First-principles data

| Crystal | Space group | Case | Theory | Remark | top zone-centre optical mode [cm-1] | experiment |
|---|---|---|---|---|---|---|
| PbSnBa₂O₆ | C2/m, #12 | uniaxial strain ε = -2% along [100] | MACE-MPA-0 (machine-learned potential) | without LO-TO splitting | 649 | - |
| HgAg₂GeS₂Te₂ | Fmm2, #42 | - | DFT (PBEsol) | without LO-TO splitting | 318 | - |
| CdNaTlO₂ | C2/m, #12 | - | HSE06 hybrid DFT | without LO-TO splitting | 511 | - |
| monoclinic SnCu₂S₃ | - | - | DFT (PBEsol) | without LO-TO splitting | 347 | - |
| ordered Sn₀.₁₂₅Ge₀.₆₂₅Si₀.₂₅ | Cmm2, #35 | (001) plane strained biaxially by +4.5%, remaining dimensions unchanged | DFT (PBEsol) | without LO-TO splitting | 339 | - |
| Zn₄Hg₂TeSSe₄ | C2, #5 | applied [100]–[010] shear of +3.6% | r2SCAN meta-GGA | without LO-TO splitting | 290 | - |
| Hg₃BeS₄ | I4̄2m, #121 | under biaxial strain of -1% in the (001) plane | r2SCAN meta-GGA | without LO-TO splitting | 498 | - |
| Bi₂Pb₄O | I4/mmm, #139 | - | vdW-DF-cx | without LO-TO splitting | 187 | - |
| PbAg₂SrS₄ | I4̄2m, #121 | uniaxial strain ε = +1.5% along [100] | HISS | doubtful: the cells may differ in a second way, such as a distortion that only some of them made, so their differences needn't come from the stated change; without LO-TO splitting | 306 | - |
| Zn₂CdBe₂S₅ | R3m, #160 | (112̄0) plane strained biaxially by +3%, remaining dimensions unchanged | HSE06 hybrid DFT | without LO-TO splitting | 601 | - |
| RuNO2F6 | Cmmm | at 3 GPa | SevenNet-0+D3(BJ) (machine-learned potential) | without LO-TO splitting | 2516 | - |
| NiPd₂ | I4/mmm, #139 | uniaxial strain ε = +1% along [001] | SevenNet-l3i5 (machine-learned potential) | doubtful: it relaxed to a cell whose proportions differ from the given one's by over 8%; without LO-TO splitting | 247 | - |
| NbAlMg₂O₆ | Fm3̄m, #225 | - | SOGGA | without LO-TO splitting | 948 | - |
| Pt₃SeS₃Te₂ | P3m1, #156 | under biaxial strain of +1.2% in the (0001) plane | rVV10 | without LO-TO splitting | 277 | - |
| zinc-blende Si₀.₅Ge₀.₅ | F4̄3m, #216 | +2.25% strain along [110], no Poisson relaxation | DFT (PBEsol) | without LO-TO splitting | 402 | Si0.5Ge0.5 (diamond-type random alloy, Fd-3m): highest zone-centre phonon 490 cm⁻¹ (film, 300 K, Raman scattering) |
| ThCr2Si2-type Co₂SrSi₂ | I4/mmm, #139 | under biaxial strain of +1% in the (001) plane | MACE-MPA-0 (machine-learned potential) | without LO-TO splitting | 322 | - |
| Pt₂Te | P6₃/mmc, #194 | uniaxial strain ε = +4.5% along [11̄00] | CHGNet 0.3.0 (machine-learned potential) | without LO-TO splitting | 151 | - |
| CrGa2 | P6/mmm | - | MACE-MPA-0 (machine-learned potential) | without LO-TO splitting | 224 | - |
| ordered Mg₀.₅Zn₀.₅I | P6₃/mmc, #194 | - | r2SCAN meta-GGA | without LO-TO splitting | 291 | - |
| Zn₇HgS₆Te₂ | P3m1, #156 | under biaxial strain of +2% in the (0001) plane | r2SCAN meta-GGA | without LO-TO splitting | 331 | - |
| ZnCu₃La₄ | P4/mmm, #123 | at 8 GPa | r2SCAN meta-GGA | without LO-TO splitting | 145 | - |
| In3Ga2As5 | R3m | +3% biaxial strain in the (0001) plane, other dimensions held | r2SCAN meta-GGA | without LO-TO splitting | 250 | unstrained In0.6Ga0.4As (alloy, F-43m): highest zone-centre phonon 255 cm⁻¹ (far-infrared reflectivity) |
| Cu2InAuSn2 | P-4m2 | - | HISS | without LO-TO splitting | 184 | - |
| wurtzite ZnS | P63mc | +0.75% shear strain between [0001] and [1-100] | r2SCAN meta-GGA | without LO-TO splitting | 339 | unstrained ZnS (F-43m): highest zone-centre phonon 278 cm⁻¹ (at 16 K, by Raman scattering) |